- SrZrP2 (space group R-3m): r²SCAN+rVV10 formation energy -1.44 eV atom⁻¹
- BaZnGa (space group P-6m2): r²SCAN+rVV10 formation energy -0.36 eV atom⁻¹
- Ge₂Ta₂O₇ (space group Cmc2₁): DFT-HSE06 formation energy -2.17 eV atom⁻¹
- Cu₂VO₃(AsO₄) (space group Cm): r²SCAN+U+rVV10 formation energy -1.48 eV atom⁻¹
- Pd2Ga (space group Pnma): DFT-r2SCAN formation energy -0.65 eV atom⁻¹ [lab value: formation enthalpy = -193.2 kJ/mol (powder, direct synthesis calorimetry)]
- AlTa₂O₆ (space group P4₂/mnm): DFT-r2SCAN formation energy -3.07 eV atom⁻¹
- BaLa₄Ti₄O₁₅ (space group P3c1): DFT-r2SCAN formation energy -3.60 eV atom⁻¹
- Cu2Ga2SeS3 (space group C2): r²SCAN+rVV10 formation energy -0.67 eV atom⁻¹
- cubic double perovskite Sr₂CrTaO₆: r²SCAN+U formation energy -3.21 eV atom⁻¹
- zinc perrhenate (space group P3̄m1): r²SCAN+rVV10 formation energy -1.74 eV atom⁻¹
- Ba₂MnB₆O₁₂ (space group R3̄): DFT-r2SCAN formation energy -2.76 eV atom⁻¹
- Li₂Sr₂Nb₃O₁₀ (space group I4/mmm): DFT-r2SCAN formation energy -2.99 eV atom⁻¹